formula; space group; case; functional; theoretical bandgap energy [eV]; experiment
Cs2SrNpO6; Fm-3m; -; HSE06 hybrid DFT; 0.24; -
KYbSiS4; P2_1; r2SCAN-optimized structure; r²SCAN+U, with Yb³⁺ and U = 5 eV; 0.80; KYbSiS4 (monoclinic): band gap = 2.34 eV (single crystal)
Rb2MgPaS4; P2/m; -; HSE06 hybrid DFT; 1.69; -
ScCr2HfS6; R3; -; HSE06 hybrid DFT; 0.32; -
Rb6AlS4; P6_3mc; -; HSE06 hybrid DFT; 0.97; -
TaMnCoGa; F-43m; -; GW (G₀W₀@HSE06); 0.67; -
Rb5Re2N6; C2/c; -; r2SCAN meta-GGA; 0.98; -
Cs8I3Br4; C2/m; -; HSE06 hybrid DFT; 0.49; -
CuNb3O8; P2_1/c; r2SCAN-optimized structure; G₀W₀@HSE06; 1.68; band gap = 1.27 eV (powder, optical absorption edge)
Cu3SnF8; C222; -; HSE06 hybrid DFT; 0.20; -
KAgInBr6; P312; -; HSE06 hybrid DFT; 0.29; -
tenorite (CuO); -; -; HSE06 hybrid DFT; 2.61; -
KEu2F8; C2/m; -; HSE06 hybrid DFT; 0.11; -
Cu3PS4; Pmn2_1; r2SCAN-optimized structure; G₀W₀@HSE06; 2.59; -
CuTaS3; Pnma; -; GW (G₀W₀@r²SCAN); 1.17; band gap = 1.24 eV (photoluminescence)
layered perovskite La2Ti2O7; P2_1; r2SCAN-optimized structure; evGW0; 5.06; band gap = 3.8 eV (monoclinic perovskite)